Y$_2$MgAl [P4/mmm] by HSE12s -> calculated bandgap 0.00 eV
Hf2Zr2C [P4/mmm] by HISS -> calculated bandgap 0.00 eV
PbBaF6 [R-3m], same cell size and shape as BaSnF6 by LDA (VWN) -> calculated bandgap 3.14 eV
Ca$_2$Cd$_3$Se$_4$Te [Cm], +1.5% [100] uniaxial strain by optB88-vdW -> calculated bandgap 0.51 eV
ZrV3CN3 [Amm2] by HSE06 -> calculated bandgap 0.00 eV
Al$_2$S$_2$Te [I4$_1$md] by evGW0@PBEsol -> calculated bandgap 4.12 eV
aluminum arsenide (AlAs), strained +4.5% in shear between [001] and [110] by r2SCAN -> calculated bandgap 1.56 eV; vs lab value: unstrained AlAs (F-43m): band gap 2.16 eV (approximate)
FeSi-type ruthenium monosilicide [P2$_1$3], +3% [001] uniaxial strain by PBEsol (remark: doubtful: the gap is so narrow that the bands may be crossed or inverted) -> calculated bandgap 0.07 eV; vs lab value: unstrained RuSi (P213): band gap 0.31 eV (activated resistivity)
Mg2In [I4/mmm] by r2SCAN -> calculated bandgap 0.00 eV; vs lab value: Mg2In (P-62m): band gap 0 eV (a metal, no gap)
CaCdZn2Se4 [Pmm2] by DD-PBE0 -> calculated bandgap 2.35 eV
MgZrRu$_4$ [F$\bar{4}$3m], ε$_{biax}$ = +3% in the (001) plane by PBEsol -> calculated bandgap 0.00 eV
BaIn$_2$Ga$_2$ [I4/mmm], at p = 2 GPa by r2SCAN -> calculated bandgap 0.00 eV
BaZnGa$_3$ [I$\bar{4}$m2] by r2SCAN -> calculated bandgap 0.00 eV
Ca4N2ClI [R-3m] by HSE06 -> calculated bandgap 3.38 eV
SrCuPtSn$_2$ [I$\bar{4}$m2], using the SrCuPtGe$_2$ cell parameters by r2SCAN -> calculated bandgap 0.00 eV
Cd$_3$SnSe$_4$ [I$\bar{4}$2m] by PBEsol -> calculated bandgap 0.87 eV